Calculated properties

compound  symmetry  case  method  remark  result  measured
CaLa2SnO6  R3, rhombohedral  -  DFT (PBEsol)  -  volume 14.4 Å³ per atom  -
TlIn4I2Br3  Imm2  -  DFT (LDA)  doubtful  conduction-band effective mass 0.22 mₑ  -
Sc3As2  R-3m  -  DFT (PBEsol)  -  volume 21.7 Å³ per atom  Sc3As2 (Pnma): volume 20.49 Å³/atom (diffraction)
Pb2F2ClBr  P4mm  -  WC  -  theoretical bandgap 2.86 eV  -
Na2LiInBr6  R3, rhombohedral  -  PET-MAD-S 1.6 (machine-learned potential)  -  G_Hill 7.65 GPa; VRH Young's modulus 19.17 GPa; C11 32.38 GPa; C12 11.08 GPa; C13 5.55 GPa; C33 16.29 GPa  -
LiSr2AgO4  P4/mmm  -1.5% uniaxial strain along [001]  MACE-MPA-0+D3(BJ) (machine-learned potential)  -  minimum optical phonon frequency ω_min at the Γ point (imaginary modes negative) 101.3 1/cm  -
BaAl2B2O7  R32, rhombohedral  -  MGGAC  -  theoretical bandgap 5.68 eV  optical gap 6.19 eV
La4Se5S  Pm, monoclinic  -  hybrid DFT (HSE06)  -  formation energy from the elements -2.26 eV/atom  -
RbVBr3  P6_3/mmc, hexagonal  -  mTASK  not the ground state  largest local spin magnetic moment μ_spin 2.833 Bohr magnetons  ordered moment 1.5 μB (hexagonal, for V, extrapolated to 0 K)
NaLiGa2S4  I-4, tetragonal  -  r2SCAN+D3(BJ)  -  average ε∞ 4.372; mean long-wavelength refractive index 2.091; signed birefringence (nε − nω) 0.032  -
Hf3Sn  Pm-3n, cubic  -  hybrid DFT (HSE06)  -  volume 21.8 Å³ per atom  -
SrPdAu4  Amm2  -  DFT (PBEsol)  -  volume 20.1 Å³ per atom  -
InAl3N4  P3m1, trigonal  -  DFT (r2SCAN)  -  theoretical bandgap 1.83 eV  -
BeCd4SSe4  Imm2, orthorhombic  -  DFT (PBEsol)  doubtful  average ε∞ 7.403; directionally averaged lattice thermal conductivity κL at 300 K 3.420 W/(m K); mean phonon thermal conductivity κph at 300 K, excluding phonon-isotope scattering 3.473 W/(m K); mean long-wavelength refractive index 2.721  -
MoV3C4  Pmm2, orthorhombic  -  DFT (r2SCAN)  -  formation energy from the elements 0.06 eV/atom  -
MgHgZnS3  Imm2  -  DFT (PBEsol)  -  minimum optical phonon frequency ω_min at the Γ point (imaginary modes negative) 37.03 1/cm  -
ScIn2GaN4  C2/m, monoclinic  -1.5% equibiaxial strain in (010)  DD-RSH-CAM  -  theoretical direct band gap 2.504 eV  -
SnGe4S2Se3  R3m, rhombohedral  -  DFT (PBEsol)  -  formation energy from the elements -0.29 eV/atom  -
V3S3SeTe2  Cm, monoclinic  -  DFT (PBEsol)  -  electronic density of states near the Fermi level (within about 0.2 eV) 0.500 states/eV per atom; spin polarization P close to the Fermi level -26.43 %; largest local spin magnetic moment μ_spin 0.898 Bohr magnetons  -
In2AlP2As  Cm, monoclinic  -  PET-OMat-S (machine-learned potential)  -  G_Hill 33.31 GPa; VRH Young's modulus 84.67 GPa; Poisson's ratio from the Hill-averaged bulk and shear moduli 0.271; estimated Vickers hardness (empirical correlation) 5.030 GPa; polycrystalline longitudinal elastic wave velocity vl 4.961 km s⁻¹; polycrystalline shear wave velocity 2.781 km s⁻¹  -
Rb2AuCuTe2  P-6m2  on the lattice of K2AuCuTe2  DFT (r2SCAN)  -  average nearest-neighbour interatomic distance 2.979 Å; mean bond length between the Rb site and its 12 nearest neighbours 3.632 Å  -
ferroelectric lithium metatantalate  -  (0001) in-plane biaxial strain of +4.5%, no out-of-plane cell relaxation  DFT (PBEsol)  -  strain energy 30.60 meV per atom; average of the two in-plane principal stresses (tension taken as positive) 9.263 GPa  -
TaIrRhAl  R3m  -  DFT (r2SCAN)  -  formation energy from the elements -0.74 eV/atom  -
dinickel germanide  P6_3/mmc, hexagonal  +0.5% equibiaxial strain in (11-20)  HISS  -  electronic density of states near the Fermi level (within about 0.2 eV) 0.360 states/eV per atom; strain energy 0.359 meV per atom; average of the two in-plane principal stresses (tension taken as positive) 1.142 GPa  -